Computed values

formula & symmetry & theory & result & expt. \\
\hline
SrZn₂ & Fd3̄m, cubic & r2SCAN & theoretical density 5.41 g/cm3; energy above the convex hull of competing phases 84 meV per atom; energy of cohesion 1.74 eV per atom; electronic density of states at the Fermi level N(EF) 0.65 per eV per atom & - \\
NaCl-type lutetium monoselenide & - & r2SCAN & volume 22.0 A^3/atom & volume 21.67 Å³/atom (diffraction) \\
IrSeI & Pmmn, orthorhombic & r2SCAN+rVV10 & formation energy -0.23 eV per atom & - \\
AcAsTe & Pnma & r2SCAN+rVV10 & formation energy -1.50 eV per atom & - \\